First-principles data

Q: What does HSE06 give for N1 Ti4 (Cmmm)?
A: The volume per atom is 14 Å³/atom.

Q: What does optB88-vdW give for La2 Pd1 Si3 (Pmm2) (+3% (001) biaxial strain, out-of-plane dimension fixed)?
A: The N(E) within ~0.2 eV of E_F is 0.466 states/eV per atom.

Q: What does rMS-RPBEl give for Nb1 Ta2 (Fd3̄m)?
A: The volume per atom is 19 Å³/atom.

Task: estimate the PBEsol result for zinc germanium diarsenide (R3m).
Answer: N(E) within ~0.2 eV of E_F 0.159 states/eV per atom, mean magnitude of the group velocity on the Fermi surface 4.843 10⁵ m/s, free-carrier plasma energy in the c direction 1.875 eV, ρ_0λ averaged over transport directions 53.80 10⁻¹⁶ Ω m², resistivity–mean free path product in the basal plane 48.11 10⁻¹⁶ Ω m² and product of resistivity and electron mean free path along the c direction 70.46 10⁻¹⁶ Ω m²

Q: What does LAK give for Cu1 Ir1 (I4₁/amd) (same cell size and shape as IrRh)?
A: The N(E) within ~0.2 eV of E_F is 0.992 states/eV per atom and the mean magnitude of the group velocity on the Fermi surface is 2.718 10⁵ m/s.

Task: estimate the SCAN+rVV10 result for L12 VNi₃.
Answer: volume per atom 11 Å³/atom
Experiment gives VNi3 (I4/mmm) a volume of 11.31 Å³/atom (diffraction).

Q: What does M08-HX give for Cd2 Se3 Te1 Zn2 (Pm) (+4.5% [001]/[010] shear strain)?
A: The calculated lowest direct band-gap energy E_dir is 4.114 eV.

Task: estimate the r2SCAN result for Rh3 V2 (Immm) (at 12 gigapascals) (remark: without LO-TO splitting).
Answer: ω_max(Γ) 289 cm-1